* Hf2GeS4Se2 (Cm): HSE06+D3(BJ) lowest optical phonon at the zone centre (negative if imaginary) 55.94 cm⁻¹
* Mg2NiO3 (Immm): PBEsol elastic Debye temperature 770.2 K
* Y3Ru2In (P4/mmm), -1% biaxial strain parallel to (110): r2SCAN volume 21.7 Å³ per atom
* Zn4SSe3 (P3m1), P = 1.5 GPa: HSE06 change in volume -2.189 %
* LiSc2TaO6 (R3): HSE06 (remark: without LO-TO splitting) highest zone-center phonon frequency 762 cm⁻¹
* HfZr2S3Se3 (P3m1): MACE-MPA-0+D3(BJ) (machine-learned potential) shear modulus (Hill average) 21.90 GPa, Young's modulus (Hill average) 55.64 GPa, elastic constant C11 129.7 GPa, elastic constant C12 25.40 GPa, elastic constant C13 11.43 GPa, elastic constant C33 49.95 GPa
* TaPtGa (P63/mmc): MS0 volume 15.4 Å³ per atom
* cubic strontium chloride, -1.6% [110] uniaxial strain: HSE06+D3 calculated band gap 6.65 eV [expt.: unstrained SrCl2 (Fm-3m): band gap 7.5 eV (Cl K and L2)]
* Ag2S (Cmcm): PBEsol elastic Debye temperature 144.9 K [expt.: Ag2S (α, monoclinic, P21/c): Debye temperature 70 K]
* Ba2CaBi2 (P-3m1): r2SCAN volume 43.4 Å³ per atom
* MnFe2Pt (R-3m): PBEsol+DMFT (remark: not the ground state) calculated band gap 0.00 eV
* rubidium tribromide (P-1): optB86b-vdW calculated band gap 1.70 eV